Calculated properties

[HSE06 hybrid DFT] VMoO5 (P4/n), +1.2% biaxial strain in the (001) plane: largest spin moment on one atom = 1.000 μB [lab value: unstrained VMoO5 (P4/n): ordered moment = 0.41 μB (for V, 2 K, neutron powder diffraction)]
[HSE06 hybrid DFT] Fe₂BiTiO₆ (R3), at 12 GPa: largest spin moment on one atom = 4.100 μB
[PBE+U] MgMnSnO4 (Imma): largest spin moment on one atom = 4.600 μB
[LAK] RuBaO₂Se (P4/mmm), at 15 GPa (remark: doubtful): largest spin moment on one atom = 1.713 μB